Calculated properties

1. RbCN (R3m): DD-PBE0 calculated band gap 9.15 eV
2. NiRh2Ta (Amm2, No. 38): PBEsol (remark: doubtful: the average over energy may be far from the value at the Fermi level itself, and can even change the other way) density of states within about 0.4 eV of the Fermi level 0.700 states/eV per atom
3. Co2FeMn4Pd4Pt (P1, No. 1), 4/4 superlattice: MACE-MPA-0 (machine-learned potential) formation energy -0.02 eV/atom
4. Ga2S2Se2Zn (Cmm2, No. 35), 1/1 superlattice: HSE06 mean distance from S to its 3 nearest neighbours 2.327 Å
5. AlCoNiYZr (Pmm2, No. 25), 1/1 superlattice: r2SCAN volume 17.1 Å³/atom
6. CoNiTa4 (Cmme, No. 67), 1/1 superlattice: PET-OMat-S (machine-learned potential) shear modulus (Hill average) 68.00 GPa, Young's modulus (Hill average) 184.0 GPa, Poisson's ratio (Hill average) 0.353, longitudinal speed of sound in a polycrystal 4.471 km/s, transverse speed of sound in a polycrystal 2.133 km/s, elastic Debye temperature 286.0 K
7. Al2MgSe4 (P-42m, No. 111): PET-OMAD-S (machine-learned potential) elastic constant C44 21.66 GPa, Poisson's ratio (Hill average) 0.294, longitudinal speed of sound in a polycrystal 4.183 km/s, transverse speed of sound in a polycrystal 2.257 km/s, elastic Debye temperature 257.4 K
8. LiNbO3-type ZnSnO3 (R3c): mBJ mean electron effective mass 0.30 m_e
9. AuCuGaLaSn (Pma2, No. 28), 2/2 superlattice: r2SCAN (remark: doubtful) density of states within about 0.4 eV of the Fermi level 0.396 states/eV per atom
10. CCdTi2 (R-3m, No. 166): PBEsol volume 14.5 Å³/atom
11. Nb2Si2Ta (P4/mbm, No. 127): TM calculated band gap 0.00 eV
12. Pd6SnPb (R-3m), 2 + 2 superlattice: r2SCAN density 12.17 g/cm³, mean distance to the nearest neighbour 2.821 Å, lattice constant a 5.710 Å, lattice constant c 27.96 Å, mean distance from Sn to its 12 nearest neighbours 2.837 Å, mean distance from Pb to its 12 nearest neighbours 2.873 Å
13. Ru2Ta5V5 (Pmma, No. 51), 2/2 superlattice: HSE06 formation energy -0.22 eV/atom
14. AlCu2Nb (P4/mmm, No. 123): HLE17 calculated band gap 0.00 eV
15. BCNi2 (C2/m, No. 12), 2/2 superlattice: r2SCAN density of states within about 0.4 eV of the Fermi level 0.439 states/eV per atom, shear modulus (Hill average) 76.52 GPa, Young's modulus (Hill average) 206.8 GPa, Poisson's ratio (Hill average) 0.352, longitudinal speed of sound in a polycrystal 6.822 km/s, transverse speed of sound in a polycrystal 3.263 km/s
16. CrB-type GeY (Cmcm, No. 63): r2SCAN density 5.906 g/cm³, mean distance to the nearest neighbour 2.829 Å, lattice constant a 4.278 Å, lattice constant b 10.73 Å, lattice constant c 3.958 Å, mean distance from Ge to its 2 nearest neighbours 2.687 Å; vs experiment: a = 4.262, b = 10.694, c = 3.941 Å (powder, diffraction, on the paper's own axes)
17. Au2FeGa4Re (P2/m, No. 10), 2/2 superlattice: PET-OMat-S (machine-learned potential) formation energy 0.01 eV/atom
18. ordered Ba0.5Ca0.5Pt2BiSb (Pm, No. 6), 1/1 superlattice: PBEsol formation energy -0.68 eV/atom
19. Ag2AsBaSb (I4mm, No. 107), 1/1 superlattice: TM (remark: doubtful: it includes the strain energy of another functional's geometry) formation energy -0.48 eV/atom
20. CoInSn (P4/mbm, No. 127), 1/1 superlattice: MACE-MPA-0 (machine-learned potential) formation energy -0.05 eV/atom
21. Y4GePTe2 (Cmmm): PET-MAD-S 1.6 (machine-learned potential) volume 26.8 Å³/atom
22. Pd2V (Immm, No. 71): PBEsol+DMFT largest lasting moment of a d shell in the paramagnet 0.582 μB, largest instantaneous moment of a d shell 2.075 μB, mass enhancement of the quasiparticles 1.453
23. As2TaW (Pmc21, No. 26), 1/1 superlattice: PBEsol density of states within about 0.4 eV of the Fermi level 0.430 states/eV per atom
24. ordered Pt2AgIn0.5Ga0.5 (P4/mmm, No. 123), 1/1 superlattice: r2SCAN calculated band gap 0.00 eV